Crystal; Symmetry; observed; Functional; Remark; Result
Ni5Al6O14; C2/m; -; DFT (r2SCAN); without scattering by spins; "lattice thermal conductivity along a at 300 K by the Boltzmann equation in r2SCAN 13.50 W/(m K); lattice thermal conductivity along b at 300 K by the Boltzmann equation in r2SCAN 20.97 W/(m K); lattice thermal conductivity along c at 300 K by the Boltzmann equation in r2SCAN 9.48 W/(m K); mean lattice thermal conductivity with one isotope of each element at 300 K by the Boltzmann equation in r2SCAN 15.00 W/(m K); lattice thermal conductivity in its best direction at 300 K by the Boltzmann equation in r2SCAN 20.97 W/(m K)"
ordered CdSn0.5Ge0.5P2; I-4, no. 82; -; DFT (r2SCAN); -; "lattice thermal conductivity along a at 300 K by the Boltzmann equation in r2SCAN 13.96 W/(m K); lattice thermal conductivity along b at 300 K by the Boltzmann equation in r2SCAN 13.96 W/(m K); lattice thermal conductivity along c at 300 K by the Boltzmann equation in r2SCAN 12.96 W/(m K); free path beyond which half of the heat is carried at 300 K by the Boltzmann equation in r2SCAN 331.8 nm; mean lattice thermal conductivity with one isotope of each element at 300 K by the Boltzmann equation in r2SCAN 14.23 W/(m K); share of the heat-carrying phonons' scattering that is by four-phonon collisions at 300 K by the Boltzmann equation in r2SCAN 14.8 %"
KTlGa2Te3; P2/m; -; r2SCAN+rVV10; -; "lattice thermal conductivity along a at 300 K by the Boltzmann equation in r2SCAN 0.47 W/(m K); lattice thermal conductivity along b at 300 K by the Boltzmann equation in r2SCAN 0.42 W/(m K); lattice thermal conductivity along c at 300 K by the Boltzmann equation in r2SCAN 0.42 W/(m K); free path beyond which half of the heat is carried at 300 K by the Boltzmann equation in r2SCAN 14.9 nm; mean lattice thermal conductivity with one isotope of each element at 300 K by the Boltzmann equation in r2SCAN 0.44 W/(m K); share of the heat-carrying phonons' scattering that is by four-phonon collisions at 300 K by the Boltzmann equation in r2SCAN 17.9 %"
InGeSe3; P-31m, no. 162; -; r2SCAN+rVV10; -; "lattice thermal conductivity along a at 300 K by the Boltzmann equation in r2SCAN 4.56 W/(m K); lattice thermal conductivity along b at 300 K by the Boltzmann equation in r2SCAN 4.56 W/(m K); lattice thermal conductivity along c at 300 K by the Boltzmann equation in r2SCAN 1.29 W/(m K); free path beyond which half of the heat is carried at 300 K by the Boltzmann equation in r2SCAN 52.4 nm; mean lattice thermal conductivity with one isotope of each element at 300 K by the Boltzmann equation in r2SCAN 3.50 W/(m K); share of the heat-carrying phonons' scattering that is by four-phonon collisions at 300 K by the Boltzmann equation in r2SCAN 6.0 %"
CsAgIn2Te4; C2/c, no. 15; -; DFT (r2SCAN); -; "lattice thermal conductivity along a at 300 K by the Boltzmann equation in r2SCAN 0.41 W/(m K); lattice thermal conductivity along b at 300 K by the Boltzmann equation in r2SCAN 0.37 W/(m K); lattice thermal conductivity along c at 300 K by the Boltzmann equation in r2SCAN 0.22 W/(m K); free path beyond which half of the heat is carried at 300 K by the Boltzmann equation in r2SCAN 21.9 nm; mean lattice thermal conductivity with one isotope of each element at 300 K by the Boltzmann equation in r2SCAN 0.33 W/(m K); share of the heat-carrying phonons' scattering that is by four-phonon collisions at 300 K by the Boltzmann equation in r2SCAN 20.1 %"
NiAs-type magnesium telluride; P6_3/mmc, no. 194; -; r2SCAN+rVV10; -; "lattice thermal conductivity along a at 300 K by the Boltzmann equation in r2SCAN 2.52 W/(m K); lattice thermal conductivity along b at 300 K by the Boltzmann equation in r2SCAN 2.52 W/(m K); lattice thermal conductivity along c at 300 K by the Boltzmann equation in r2SCAN 3.75 W/(m K); free path beyond which half of the heat is carried at 300 K by the Boltzmann equation in r2SCAN 14.0 nm; mean lattice thermal conductivity with one isotope of each element at 300 K by the Boltzmann equation in r2SCAN 2.97 W/(m K); share of the heat-carrying phonons' scattering that is by four-phonon collisions at 300 K by the Boltzmann equation in r2SCAN 8.1 %"
ordered ZnSnAs1.5P0.5; C2, no. 5; ZnSnAs1.5P0.5 (alloy, I-42d): thermal conductivity 2.8 W/(m K) (300 K, flash thermal diffusivity); r2SCAN+rVV10; -; "lattice thermal conductivity along a at 300 K by the Boltzmann equation in r2SCAN 18.81 W/(m K); lattice thermal conductivity along b at 300 K by the Boltzmann equation in r2SCAN 18.72 W/(m K); lattice thermal conductivity along c at 300 K by the Boltzmann equation in r2SCAN 17.57 W/(m K); free path beyond which half of the heat is carried at 300 K by the Boltzmann equation in r2SCAN 335.2 nm; mean lattice thermal conductivity with one isotope of each element at 300 K by the Boltzmann equation in r2SCAN 19.08 W/(m K); share of the heat-carrying phonons' scattering that is by four-phonon collisions at 300 K by the Boltzmann equation in r2SCAN 9.9 %"
digallium pentatelluride; Cmc2_1, no. 36; -; r2SCAN+rVV10; -; "lattice thermal conductivity along a at 300 K by the Boltzmann equation in r2SCAN 5.91 W/(m K); lattice thermal conductivity along b at 300 K by the Boltzmann equation in r2SCAN 1.44 W/(m K); lattice thermal conductivity along c at 300 K by the Boltzmann equation in r2SCAN 0.75 W/(m K); free path beyond which half of the heat is carried at 300 K by the Boltzmann equation in r2SCAN 26.5 nm; mean lattice thermal conductivity with one isotope of each element at 300 K by the Boltzmann equation in r2SCAN 2.74 W/(m K); share of the heat-carrying phonons' scattering that is by four-phonon collisions at 300 K by the Boltzmann equation in r2SCAN 10.0 %"
cadmium diarsenide; I4_122, no. 98; -; r2SCAN+rVV10; -; "lattice thermal conductivity along a at 300 K by the Boltzmann equation in r2SCAN 2.72 W/(m K); lattice thermal conductivity along b at 300 K by the Boltzmann equation in r2SCAN 2.72 W/(m K); lattice thermal conductivity along c at 300 K by the Boltzmann equation in r2SCAN 5.51 W/(m K); free path beyond which half of the heat is carried at 300 K by the Boltzmann equation in r2SCAN 62.6 nm; mean lattice thermal conductivity with one isotope of each element at 300 K by the Boltzmann equation in r2SCAN 3.67 W/(m K); share of the heat-carrying phonons' scattering that is by four-phonon collisions at 300 K by the Boltzmann equation in r2SCAN 11.4 %"
Ba4Ca2NdAgHf8O24; Pm, no. 6; -; DFT (r2SCAN); -; "lattice thermal conductivity along a at 300 K by the Boltzmann equation in r2SCAN 1.76 W/(m K); lattice thermal conductivity along b at 300 K by the Boltzmann equation in r2SCAN 1.52 W/(m K); lattice thermal conductivity along c at 300 K by the Boltzmann equation in r2SCAN 1.81 W/(m K); free path beyond which half of the heat is carried at 300 K by the Boltzmann equation in r2SCAN 10.0 nm; mean lattice thermal conductivity with one isotope of each element at 300 K by the Boltzmann equation in r2SCAN 1.70 W/(m K); share of the heat-carrying phonons' scattering that is by four-phonon collisions at 300 K by the Boltzmann equation in r2SCAN 13.6 %"
Li2CuVS4; Pma2; -; DFT (r2SCAN); -; "lattice thermal conductivity along a at 300 K by the Boltzmann equation in r2SCAN 2.75 W/(m K); lattice thermal conductivity along b at 300 K by the Boltzmann equation in r2SCAN 2.35 W/(m K); lattice thermal conductivity along c at 300 K by the Boltzmann equation in r2SCAN 1.76 W/(m K); free path beyond which half of the heat is carried at 300 K by the Boltzmann equation in r2SCAN 41.7 nm; mean lattice thermal conductivity with one isotope of each element at 300 K by the Boltzmann equation in r2SCAN 2.30 W/(m K); share of the heat-carrying phonons' scattering that is by four-phonon collisions at 300 K by the Boltzmann equation in r2SCAN 25.3 %"
Cu6HfTaTe7I; Cm, no. 8; -; r2SCAN+rVV10; -; "lattice thermal conductivity along a at 300 K by the Boltzmann equation in r2SCAN 1.99 W/(m K); lattice thermal conductivity along b at 300 K by the Boltzmann equation in r2SCAN 1.71 W/(m K); lattice thermal conductivity along c at 300 K by the Boltzmann equation in r2SCAN 1.75 W/(m K); free path beyond which half of the heat is carried at 300 K by the Boltzmann equation in r2SCAN 47.9 nm; mean lattice thermal conductivity with one isotope of each element at 300 K by the Boltzmann equation in r2SCAN 1.82 W/(m K); share of the heat-carrying phonons' scattering that is by four-phonon collisions at 300 K by the Boltzmann equation in r2SCAN 11.4 %"
In2GeS; I-42d; -; r2SCAN+rVV10; -; "lattice thermal conductivity along a at 300 K by the Boltzmann equation in r2SCAN 8.55 W/(m K); lattice thermal conductivity along b at 300 K by the Boltzmann equation in r2SCAN 8.55 W/(m K); lattice thermal conductivity along c at 300 K by the Boltzmann equation in r2SCAN 7.91 W/(m K); free path beyond which half of the heat is carried at 300 K by the Boltzmann equation in r2SCAN 115.8 nm; mean lattice thermal conductivity with one isotope of each element at 300 K by the Boltzmann equation in r2SCAN 8.44 W/(m K); share of the heat-carrying phonons' scattering that is by four-phonon collisions at 300 K by the Boltzmann equation in r2SCAN 23.6 %"
α-magnesium dihydride; P4_2/mnm, no. 136; -; DFT (r2SCAN); -; "lattice thermal conductivity along a at 300 K by the Boltzmann equation in r2SCAN 32.58 W/(m K); lattice thermal conductivity along b at 300 K by the Boltzmann equation in r2SCAN 32.58 W/(m K); lattice thermal conductivity along c at 300 K by the Boltzmann equation in r2SCAN 47.69 W/(m K); free path beyond which half of the heat is carried at 300 K by the Boltzmann equation in r2SCAN 40.0 nm; mean lattice thermal conductivity with one isotope of each element at 300 K by the Boltzmann equation in r2SCAN 44.12 W/(m K); share of the heat-carrying phonons' scattering that is by four-phonon collisions at 300 K by the Boltzmann equation in r2SCAN 5.1 %"
Cd3Te2S; P3m1, no. 156; -; r2SCAN+rVV10; -; "lattice thermal conductivity along a at 300 K by the Boltzmann equation in r2SCAN 3.25 W/(m K); lattice thermal conductivity along b at 300 K by the Boltzmann equation in r2SCAN 3.25 W/(m K); lattice thermal conductivity along c at 300 K by the Boltzmann equation in r2SCAN 2.89 W/(m K); free path beyond which half of the heat is carried at 300 K by the Boltzmann equation in r2SCAN 77.1 nm; mean lattice thermal conductivity with one isotope of each element at 300 K by the Boltzmann equation in r2SCAN 3.16 W/(m K); share of the heat-carrying phonons' scattering that is by four-phonon collisions at 300 K by the Boltzmann equation in r2SCAN 32.3 %"
Y2SiO4(CO3); P-1, no. 2; -; DFT (r2SCAN); -; "lattice thermal conductivity along a at 300 K by the Boltzmann equation in r2SCAN 5.27 W/(m K); lattice thermal conductivity along b at 300 K by the Boltzmann equation in r2SCAN 4.61 W/(m K); lattice thermal conductivity along c at 300 K by the Boltzmann equation in r2SCAN 4.15 W/(m K); free path beyond which half of the heat is carried at 300 K by the Boltzmann equation in r2SCAN 26.5 nm; mean lattice thermal conductivity with one isotope of each element at 300 K by the Boltzmann equation in r2SCAN 4.76 W/(m K); share of the heat-carrying phonons' scattering that is by four-phonon collisions at 300 K by the Boltzmann equation in r2SCAN 6.1 %"